{"compound": "K3NbSe2Te2", "space_group": "Fmm2", "system": "(110) surface, 8.1 Å film", "method": "optPBE-vdW", "calculated smallest valence-to-conduction band gap at the same k-point [eV]": 1.562}
{"compound": "antimony tritelluride", "space_group": "#164", "system": "nanosheet, 3 layers", "method": "HSE06+D3", "calculated smallest valence-to-conduction band gap at the same k-point [eV]": 0.747}
{"compound": "sodium aurate", "space_group": "#63", "method": "r2SCAN meta-GGA", "calculated smallest valence-to-conduction band gap at the same k-point [eV]": 1.980}
{"compound": "Ca2HfO4", "space_group": "Pbam", "system": "(100) surface, 5.7 Å film", "method": "HSE06 hybrid DFT", "calculated smallest valence-to-conduction band gap at the same k-point [eV]": 2.997}
{"compound": "YFBr₂", "space_group": "#71", "method": "HSE06+D3", "calculated smallest valence-to-conduction band gap at the same k-point [eV]": 5.090}
{"compound": "(010) AgCdAlTe₃ surface", "space_group": "#8", "system": "11.1 Å film", "method": "HISS+SOC", "calculated smallest valence-to-conduction band gap at the same k-point [eV]": 2.487}
{"compound": "(010) Ge₅S₂SeTe₂ surface", "space_group": "#8", "system": "5.9 Å film", "method": "DFT (PBEsol)", "calculated smallest valence-to-conduction band gap at the same k-point [eV]": 0.411}
{"compound": "AlGeTe₃", "space_group": "#162", "system": "nanosheet, 1 layer", "method": "HISS", "calculated smallest valence-to-conduction band gap at the same k-point [eV]": 2.380, "orientationally averaged effective hole mass (harmonic average) [m_0]": 0.234}
{"compound": "In₃GaSe₃S", "space_group": "#6", "method": "HSE06+D3(BJ)", "calculated smallest valence-to-conduction band gap at the same k-point [eV]": 1.398, "orientationally averaged effective hole mass (harmonic average) [m_0]": 0.308}
{"compound": "Cu₂SiO₃", "space_group": "#36", "method": "DFT (PBEsol)", "remark": "doubtful: it relaxed to a cell whose proportions differ from the given one's by over 8%", "calculated smallest valence-to-conduction band gap at the same k-point [eV]": 1.515}
{"compound": "(100) FrCuO₂ surface", "space_group": "#63", "system": "11.0 Å film", "method": "r2SCAN meta-GGA", "calculated smallest valence-to-conduction band gap at the same k-point [eV]": 1.460}
{"compound": "Si₄CGe₃", "space_group": "#121", "method": "HSE06 hybrid DFT", "calculated smallest valence-to-conduction band gap at the same k-point [eV]": 0.815}
{"compound": "(001) RaPo surface", "space_group": "#225", "system": "14.6 Å film", "method": "HSE06 hybrid DFT", "calculated smallest valence-to-conduction band gap at the same k-point [eV]": 2.261}
{"compound": "(100) RbTl₂F₇ surface", "space_group": "#65", "system": "6.9 Å film", "method": "DFT (PBEsol)", "calculated smallest valence-to-conduction band gap at the same k-point [eV]": 2.616}
{"compound": "(110) ZrAuGa surface", "space_group": "#216", "system": "4.4 Å film", "method": "HSE06 hybrid DFT", "calculated smallest valence-to-conduction band gap at the same k-point [eV]": 0.323}
{"compound": "Rb2AgBiCl6", "space_group": "I4/m", "system": "(100) surface, 14.6 Å film", "method": "HISS", "calculated smallest valence-to-conduction band gap at the same k-point [eV]": 3.891}
{"compound": "Ge₂Si", "space_group": "#141", "method": "AM05", "calculated smallest valence-to-conduction band gap at the same k-point [eV]": 0.611}
{"compound": "MgZn₅O₆", "space_group": "#12", "method": "r2SCAN meta-GGA", "calculated smallest valence-to-conduction band gap at the same k-point [eV]": 1.979}
{"compound": "CaLaAgTe3", "space_group": "P21/m", "system": "(010) surface, 4.3 Å film", "method": "DFT (PBEsol)", "calculated smallest valence-to-conduction band gap at the same k-point [eV]": 1.796}
{"compound": "(001) Li₃Ba₂NbN₄ surface", "space_group": "#15", "system": "19.1 Å film", "method": "TASK", "remark": "doubtful", "calculated smallest valence-to-conduction band gap at the same k-point [eV]": 2.446}
{"compound": "BaLaCuS₃", "space_group": "#11", "method": "HSE12s", "calculated smallest valence-to-conduction band gap at the same k-point [eV]": 1.807}
{"compound": "(100) zinc orthosilicate surface", "space_group": "#121", "system": "9.4 Å film", "method": "HSE06 hybrid DFT", "calculated smallest valence-to-conduction band gap at the same k-point [eV]": 4.439, "lab value": "bulk Zn2SiO4 (willemite, R-3): band gap = 5.4 eV"}
{"compound": "silicon monophosphide", "space_group": "#166", "method": "r2SCAN+D3(BJ)", "calculated smallest valence-to-conduction band gap at the same k-point [eV]": 2.276, "lab value": "SiP (Cmc21): band gap = 1.71 eV"}
{"compound": "Cs₂GeI₄", "space_group": "#139", "method": "r2SCAN+SOC", "calculated smallest valence-to-conduction band gap at the same k-point [eV]": 1.022}